First-principles data

compound, symmetry, system, observed, functional, remark, result
LiFeI4, P2/m, "AFM, alternating (010) planes", -, optB88-vdW+SOC, -, "largest spin moment on one atom 3.370 μB; largest orbital moment on one atom, in size 0.211 μB"
Cs2YScO4, P-3m1, -, -, vdW-DF3-opt2, -, electron effective mass 0.47 electron masses
rhombohedral BiAlO3, -, under biaxial strain of -1% in the (10-10) plane, -, G0W0+BSE, -, refractive index at 589 nm with excitons 2.546
Sn3C2, I-4m2, -, -, LDA, doubtful: it includes the strain energy of another functional's geometry, formation energy 0.96 eV per atom
Hf3Ta2CrN6, P3m1, -, -, PBEsol, -, magnetic moment 0.18 μB per atom
strontium lanthanum aluminate, I4mm, -, -, HSE06, -, calculated smallest direct gap 4.791 eV
Hf4TiAl3, Fmmm, -, -, PBEsol+DMFT, -, largest lasting moment of a d shell in the paramagnet 0.481 μB; largest instantaneous moment of a d shell 1.673 μB; mass enhancement of the quasiparticles 1.162
Co5Pd3, Pmm2, -, -, r2SCAN, doubtful: it includes the strain energy of another functional's geometry, formation energy 0.04 eV per atom
barium chromate, I4_1/a, at p = 10 GPa, "BaCrO4 (Pnma) at ambient pressure: band gap 2.63 eV (powder, UV-visible diffuse reflectance)", PBEsol, -, calculated band gap 2.49 eV
MgMn2SnO6, R3, -, -, PBEsol, -, calculated band gap 0.00 eV
Cu2In3Bi2, C2/m, -, -, PBEsol, -, formation energy 0.08 eV per atom
wurtzstannite Cu2HgGeS4, -, under biaxial strain of +1.5% in the (010) plane, -, HSE06, -, longest distance from Ge to its first shell of neighbours 2.249 Å; strain normal to the (010) plane -1.288 %
AgCu4NiSn2, Pmm2, -, -, MACE-MPA-0 (machine-learned potential), -, bulk modulus 100 GPa
FePt6Cd, P4/mmm, -, -, PBEsol, -, density of states within about 0.2 eV of the Fermi level 0.773 states/eV per atom; spin polarisation near the Fermi level -3.22 %; largest spin moment on one atom 3.176 μB; orbital moment of the most magnetic element 0.037 μB
Co2FePtNi2, P4mm, -, -, MACE-MPA-0 (machine-learned potential), -, shear modulus (Hill average) 100.1 GPa; Young's modulus (Hill average) 257.6 GPa; elastic constant C11 356.5 GPa; elastic constant C12 80.32 GPa; elastic constant C13 164.2 GPa; elastic constant C33 284.0 GPa
Rh4NiPdZn6, I4/mmm, -, -, r2SCAN, -, volume 13.2 Å³ per atom